First-principles data

LDA (VWN) predicts that Janus SnSSe has a calculated band-gap energy of 0.6 eV. Experiment gives SnSSe (alloy, P-3m1) a band gap of 1.59 eV (nanostructure, diffuse reflectance).
GGA-PBEsol gives ordered Mg0.75Cd0.25Te (space group P-43m, no. 215) (+1.12% shear strain between [001] and [110]) a calculated band-gap energy of 1.6 eV. In experiments on Mg0.75Cd0.25Te (alloy, F-43m), the band gap is 2.8 eV (film).
HSE06@PBE gives CdTe a calculated band-gap energy of 1.4 eV. Measurements on it find a band gap of 1.5 eV (bulk).
GGA-PBE predicts that NaFeO2 (space group C2/m) (remark: doubtful: the gap is so narrow that the bands may be crossed or inverted) has a calculated band-gap energy of 0.0 eV.
GGA-PBE gives Cu3Se2 (space group P-421m, no. 113) (+2% biaxial strain in the (001) plane) a calculated band-gap energy of 0.0 eV.
HSE03 gives CsVMo2O8 (space group P-3m1) (at 8 GPa) a calculated band-gap energy of 0.0 eV.
HSE06@PBE gives AgAlO2 (space group R3m, no. 160) (at 1.5 GPa) a calculated band-gap energy of 2.4 eV. Experiment gives AgAlO2 (β, cristobalite type) at ambient pressure a band gap of 2.95 eV.
GGA-PBE gives Zn3InAlO6 (space group R3m) (+2% uniaxial strain along [0001]) a calculated band-gap energy of 1.5 eV.